DFT results

1. CN5H4Cl [#9], Te_Cl center, on 1 of 4 sublattice sites: DFT-HSE06 (remark: doubtful: it relaxed to a cell whose proportions differ from the given one's by over 8%) calculated largest energy gap near the Fermi level 1.510 eV, calculated HOMO-LUMO energy gap ΔE_HL 1.510 eV, net magnetic moment of the simulation cell (spin only) 1 μB, largest atomic spin magnetic moment 0.124 μB
2. Ti4IrAu [#123], Pt_Ir center, on 1 of 4 sublattice sites: r2SCAN+rVV10 substitutional energy 0.2 eV
3. spinel GeCu2O4 [#141]: LDA+U (remark: doubtful: the run may have ended in a false, metastable or unconverged electronic or spin state) largest atomic spin magnetic moment 0.000 μB; vs experiment: ordered moment 0.89 μB (for Cu, 2 K, neutron powder diffraction)
4. MgRuAs [#129], V_Ru (q = 0) center, 24-atom simulation cell: DFT-r2SCAN average nearest-neighbor outward relaxation at the defect site -0.059 Å, maximum change in position of a host atom 0.224 Å